Computed values

Formula & Space group & System & experiment & Theory & Remark & Result \\
\hline
Hf₂V₃Co & R-3m, No. 166 & uniaxial [11-20] strain of -2% & - & SevenNet-0 (machine-learned potential) & - & energy relative to the unstrained cell 1.327 meV/atom; uniaxial stress, positive in tension -1.258 GPa \\
Si₃Ge₇ & R3m, No. 160 & ε_biax = +1% in the (0001) plane & - & DFT (PBEsol) & without LO-TO splitting & highest zone-center phonon 455 cm⁻¹ \\
Li₂BaSrP₂ & P-3m1, No. 164 & - & - & N12 & doubtful & static dielectric constant 30 \\
Hf₂ZnN & P6₃/mmc, No. 194 & at 6 GPa & - & DFT (r2SCAN) & without LO-TO splitting & highest zone-center phonon 565 cm⁻¹ \\
Sr₂PbO₄ & Pbam, No. 55 & - & formation enthalpy = -1565 kJ/mol (powder, 298.15 K, isoperibol solution calorimetry in 6M HCl) & DFT (PBEsol) & - & formation energy -2.1 eV per atom \\
SrZrCo₂ & P4/mmm, No. 123 & - & - & hybrid DFT (HSE06) & doubtful & formation energy 0.0 eV per atom \\
Ti₄WPd₃ & P4/mmm, No. 123 & - & - & PET-MAD-S 1.6 (machine-learned potential) & - & elastic constant C44 57.85 GPa; Poisson's ratio (Hill average) 0.414; longitudinal speed of sound in a polycrystal 4.540 km/s; transverse speed of sound in a polycrystal 1.742 km/s; elastic Debye temperature 234.8 K \\
Gd2S3-type Sc₂O₃ & - & - & Sc2O3 (Ia-3): density = 3.86 g/cm³ (calculated theoretical (pore-free) density) & hybrid DFT (HSE06) & - & lattice constant a 5.591 Å; lattice constant b 3.044 Å; lattice constant c 12.12 Å; density 4.443 g/cm³; mean distance to the nearest neighbour 2.087 Å \\
Ba₂CoAl & R3m, No. 160 & - & - & PET-OMat-S (machine-learned potential) & - & lowest optical phonon at the zone centre (negative if imaginary) 41.80 cm⁻¹ \\
Li₇TaO₆ & R3, No. 146 & uniaxial [0001] strain of -2.4% & - & PET-MAD-S 1.6+D3(BJ) (machine-learned potential) & - & volume 9 Å³ per atom \\
VIr₃ & Pm-3m, No. 221 & at 3 GPa & - & DFT (PBEsol) & without LO-TO splitting & highest zone-center phonon 189 cm⁻¹ \\
NaTlS & P3m1, No. 156 & - & - & DFT (r2SCAN) & - & formation energy -0.8 eV per atom \\
Zn₄AlGa₃O₁₀ & Fmm2, No. 42 & - & - & r2SCAN+rVV10 & - & electron effective mass 0.25 electron masses \\
EuGe2-type BaSi₂ & - & at 2 GPa & - & DFT (r2SCAN) & - & density of states within about 0.2 eV of the Fermi level 0.306 states/eV per atom; shear modulus (Hill average) 44.81 GPa; Young's modulus (Hill average) 109.0 GPa; elastic constant C11 135.4 GPa; elastic constant C12 40.01 GPa; elastic constant C13 35.68 GPa \\
ScMnAsO & P4/nmm, No. 129 & ε_biax = +1% in the (001) plane & - & CHGNet 0.3.0 (machine-learned potential) & - & energy relative to the unstrained cell 1.402 meV/atom; mean in-plane stress, positive in tension 1.367 GPa \\
Pb₂SnGeP₄ & I-4, No. 82 & - & - & optB88-vdW & - & volume 27 Å³ per atom \\